| Formula | Symmetry | System | Method | Electron effective mass m* [m_e] | expt. |
|---|---|---|---|---|---|
| CaTiO3 | Pm-3m | on the lattice of CaZrO3 | DFT-PBEsol | 0.64 | - |
| SrTiO3 | P63/mmc | +1.2% biaxial strain in the (0001) plane | DFT-PBE | 0.68 | SrTiO3 (Pm-3m): electron mass = 1.5 mₑ (a cyclotron mass, at a low temperature, by quantum oscillations, on electron-doped single crystals) |
| Ge2LaSbTe5 | #156 | - | rev-vdW-DF2 | 0.24 | - |
| hexagonal BN | - | - | optB88-vdW | 0.52 | - |